| Crystal | Space group | Case | Theory | Volume [Å³/atom] | experiment |
|---|---|---|---|---|---|
| trigonal Hf₂Mo₂CN₃ | P3m1, No. 156 | - | MACE-MPA-0 (machine-learned potential) | 11.3 | - |
| trigonal NiCuIn | P3m1, No. 156 | - | DFT-PBEsol | 14.6 | - |
| cubic Mo | Im3̄m, No. 229 | - | PET-OMAD-S (machine-learned potential) | 15.3 | volume 15.59 Å³/atom (diffraction) |
| trigonal HgZnTe₂ | P3m1, No. 156 | - | MACE-MPA-0 (machine-learned potential) | 33.2 | - |
| rhombohedral ScInGa₂O₆ | R3, No. 146 | (1+1) SL | SevenNet-l3i5 (machine-learned potential) | 11.3 | - |
| wurtzite ZnSe | P6₃mc, No. 186 | - | DFT-PBEsol | 22.4 | volume 22.39 Å³/atom (diffraction) |
| cubic Ag₂O | Fm3̄m, No. 225 | - | DFT-r2SCAN | 15.5 | Ag2O (Pn-3m): volume 17.50 Å³/atom (diffraction) |
| monoclinic SrCaN | P2/m, No. 10 | (1+1) SL | DFT-PBEsol | 26.0 | - |
| tetragonal Cu₃Te₂ | P4mm, No. 99 | - | DFT-PBE | 20.0 | - |
| Ni4SiGe3 | Pm | - | DFT-PBEsol | 12.8 | - |
| trigonal Zn₂TeSe | P3m1, No. 156 | - | DFT (LDA) | 24.0 | - |
| orthorhombic TaWCN | Pmm2, No. 25 | - | DFT-r2SCAN | 10.7 | - |
| tetragonal LaScAl₂O₆ | P4/mmm, No. 123 | (2+2) SL | DFT-r2SCAN | 10.1 | - |
| trigonal MgCdZn₂O₄ | P3m1, No. 156 | (1+1) SL | SevenNet-0 (machine-learned potential) | 13.4 | - |
| hcp Pd | - | - | DFT-PBE | 15.4 | Pd (Fm-3m): volume 14.75 Å³/atom (diffraction) |
| half-Heusler TiNiSi | - | - | DFT-PBE | 14.4 | TiNiSi (Pnma): volume 13.19 Å³/atom (diffraction) |